Simulation summary

Compound & Space group & measured & Theory & G_iso [GPa] & Aggregate Young's modulus [GPa] & Poisson's ratio of a randomly oriented polycrystal & Elastic constant C11 [GPa] & Elastic constant C12 [GPa] & Elastic constant C13 [GPa] \\
\hline
rock-salt EuTe & Fm-3m, #225 & C11 93.6 GPa (77.6 K), C12 6.7 GPa (77.6 K) & revPBE & 21.5 & 51.9 & 0.207 & 77.0 & 5.8 & 5.8 \\
rock-salt PbTe & Fm-3m & shear modulus 22 GPa (cubic, 293 K, polycrystal average from single-crystal data), Young's modulus 58 GPa, Poisson's ratio 0.26, C11 107.2 GPa (single crystal, 298 K, adiabatic), C12 7.7 GPa (single crystal, 298 K, adiabatic) & MS2 & 27.2 & 67.6 & 0.241 & 125 & 2.7 & 2.7 \\
cubic Laves phase CeAl2 & - & Poisson's ratio 0.168 & LDA & 45.3 & 115 & 0.266 & 175 & 34.9 & 34.9 \\
epsilon-FeSi & P213, #198 & shear modulus 116.5 GPa (ultrasonic interferometry with synchrotron X-rays), Young's modulus 310 GPa, C11 316.7 GPa (single crystal, 300 K), C12 105.8 GPa (single crystal, 6.5 K, ultrasonic pulse-echo) & revPBE & 138 & 340 & 0.230 & 372 & 130 & 130 \\
hexagonal close-packed Y & - & shear modulus 25.6 GPa (CRC handbook value), Young's modulus 65 GPa, Poisson's ratio 0.265 (hcp, production-grade metal), C11 77.9 GPa (hexagonal, single crystal, 298 K, adiabatic), C12 29.2 GPa (hexagonal, single crystal, 298 K), C13 21 GPa (hcp, single crystal, 300 K) & LDA & 25.4 & 64.0 & 0.257 & 73.9 & 23.4 & 28.5 \\
titanite-type CaSi2O5 & C2/c & - & BEEF-vdW & 74.1 & 192 & 0.300 & 239 & 81.2 & 82.2 \\
chalcopyrite AgGaSe2 & - & C11 80.1 GPa (inelastic neutron scattering), C12 51.6 GPa (inelastic neutron scattering), C13 52.6 GPa (inelastic neutron scattering) & r2SCAN0 & 19.0 & 51.4 & 0.356 & 79.8 & 50.5 & 51.5 \\
scheelite-type ZrGeO4 & - & - & vdW-DF2 & 80.8 & 211 & 0.307 & 349 & 145 & 111 \\